Crystal	Space group	Case	Functional	Remark	Result	observed
Li2RuSnO6	Pnn2	(100) surface, 7.4 Å thick film	DFT-HSE06	doubtful: it includes the strain energy of another functional's geometry	γ_surf 0.59 J/m²	-
Au2In2SnBi	R3m	neutral antisite In on the Au sublattice (next to 1 Bi, 6 In and 1 Sn), 24-atom simulation cell	DFT (LDA)	-	DOS within ~0.4 eV of EF 0.421 states/eV per atom	-
Ba2ThAg2Se5	C2/m	(100) surface, 6.3 Å thick film	DFT-PBEsol	-	electron affinity χ 3.24 eV	-
GaAl4N5	Immm	(001) surface, 14.4 Å film	HISS	doubtful: it includes the strain energy of another functional's geometry	γ_surf 3.64 J/m²	-
CaCuBi	P4/nmm	-	SevenNet-l3i5 (machine-learned potential)	-	K0 32 GPa	-
Zr3InN	Cmcm	-	OFR2	-	DOS within ~0.4 eV of EF 0.576 states/eV per atom	-
Mo5Cr4	I4/mmm	neutral Cr-site vacancy, 27-atom simulation cell	DFT-r2SCAN	-	mean radial displacement of the defect's first coordination shell (positive outward) 0.008 angstrom; largest displacement magnitude among host-lattice atoms 0.048 angstrom	-
TiRhCoSn	F-43m	substitutional In impurity at the Sn site, substitution level 1/8	r2SCAN+rVV10	not the ground state	ΔE_sub 0.21 eV	-
MnFe4	R-3m	(0001) surface, 4.0 Å thick film	DFT-r2SCAN	-	DOS within ~0.2 eV of EF 0.954 states/eV per atom; spin polarization around the Fermi energy -84.45 %; largest atomic spin magnetic moment 3.466 μB	-
NbB2	P-3m1	substitutional O impurity at the B site, substitution level 1/36	DFT-r2SCAN	-	DOS within ~0.4 eV of EF 0.312 states/eV per atom	-
Mo2CoB2	-	film with its surfaces parallel to the (100) planes, ~11 Å thick	DFT-HSE06	-	E_vac − EF 4.34 eV	-
beta-Mn-type Mo3Al2C	-	-	rMS-RPBEl	-	DOS within ~0.4 eV of EF 0.646 states/eV per atom	-
tetragonal CaTiO3	I4/mcm	-	evGW0@r2SCAN	-	theoretical bandgap 4.42 eV	CaTiO3 (Pnma): band gap 3.24 eV (powder, diffuse reflectance)
MgTiNi2Sb2	I-42d	-	DFT-r2SCAN	-	formation energy -0.62 eV/atom	-
Sn3TeO4Br2	Amm2	-	DFT-PBEsol	-	ε∞ (isotropic average) 7.548; mean long-wavelength refractive index 2.747	-
YCuP	P-6m2	-	DFT-PBEsol	without LO-TO splitting	ω_max(Γ) 363 cm⁻¹	-